Compound  Space group  System  Method  Remark  Calculated lowest direct band-gap energy E_dir [eV]  experiment
Ti2N2O  Cmc21  -  DFT-PBE  -  2.245  -
tetragonal InGaP2  No. 115  on the lattice of InGaAs2  HSE06+D3(BJ)  -  0.773  unstrained Ga0.5In0.5P (alloy, F-43m): band gap = 1.85 eV (direct)
Mg3ZnO4  P4/mmm  -  DFT-HSE06  -  4.987  -
ScZnAlC2  P-4m2  at 12 GPa  DFT-HSE06  -  1.339  -
germanium(II) sulfide  -  atomically thin sheet, on the lattice of GeSe  DFT-PBE  -  1.807  -
trigonal BeZnSeTe  No. 156  -1.5% biaxial strain in the (0001) plane  PBE0@PBE  -  2.849  -
tetragonal Cs2NaAuCl6  No. 139  +2.4% biaxial strain in the (110) plane, other dimensions held  PBE+D3(BJ)  -  0.990  -
α-lithium metaaluminate  -  -  HSE06@PBE  -  8.416  -
orthorhombic InAl2N3  No. 36  -1% biaxial strain in the (001) plane  DFT-PBE  -  2.252  -
trigonal SnPtS4  No. 164  -  PBE+D3(BJ)  -  1.333  -
SiO2  P6322  -1.5% biaxial strain in the (11-20) plane  DFT-PBE  doubtful: the cell may not be fully relaxed  5.524  unstrained SiO2 (P42/mnm): optical gap = 8.75 eV (single crystal, 290 K, optical absorption threshold)
Na3GaO3  C2/m  -  DFT-PBE  -  2.663  -